1. Rb2SrTc2O5F2 (I4/mmm): r2SCAN mass per unit volume 5.46 g/cc, energy above the lowest-energy combination of other phases 27 meV atom⁻¹, E_coh 5.01 eV atom⁻¹
2. Sc4Se5 (C2/c): r2SCAN+rVV10 volume 21.9 A^3/atom
3. B20 iron germanide (P2_13), double counting: fixed, bands: r2scan, kelvin: 600: r2SCAN+DMFT at 600 K with a fixed double counting, paramagnetic energy gap from paramagnetic DMFT 0.0 eV, largest screened local moment along one axis from paramagnetic DMFT 0.70 Bohr magnetons, maximum instantaneous local moment along a single axis (DMFT) 1.85 Bohr magnetons [observed: FeGe (P213): band gap 0 eV (a metal, no gap)]
4. ZrSiSe4 (Cmcm): r2SCAN+rVV10 formation enthalpy -0.86 eV atom⁻¹
5. aluminum orthophosphate (AlPO4) (Imma): r2SCAN formation enthalpy -2.63 eV atom⁻¹ [observed: AlPO4 (berlinite, P3121): formation enthalpy -1733.4 kJ/mol (298.15 K)]
6. wurtzite mercuric selenide, (11-20) surface plane: r2SCAN+rVV10 γ_surf 0.27 J/m^2
7. LaNi2Au3Sb4 (Pm): r2SCAN+rVV10 volume 20.8 A^3/atom
8. PbNiO3 (Fd-3m), (110) surface: r2SCAN (remark: perhaps lowered by a distortion) γ_surf 0.40 J/m^2
9. BiCoGeO5 (P2_12_12_1): r2SCAN+U+rVV10 mass per unit volume 7.95 g/cc, energy above the lowest-energy combination of other phases 27 meV atom⁻¹
10. TmFePd6 (P4/mmm), (201) surface: r2SCAN electron work function 4.47 eV
11. delafossite CuTaN2 (R-3m): B3LYP formation enthalpy -0.68 eV atom⁻¹
12. K2LiSb3O9 (Pnn2): HSE06 formation enthalpy -1.62 eV atom⁻¹
13. Bi4Fe3O12 (I-43d): r2SCAN+U modulus of rigidity 34 GPa, E-modulus 81 GPa
14. Li2C2O4·8H2O (P-1): r2SCAN net spin moment 0.00 μ_B/atom
15. RbTlBiF6 (P21/c), (311) surface: r2SCAN (remark: perhaps lowered by a distortion) γ_surf 0.23 J/m^2
16. Y2ZnRuO6 (P2_1/m): r2SCAN volume 12.2 A^3/atom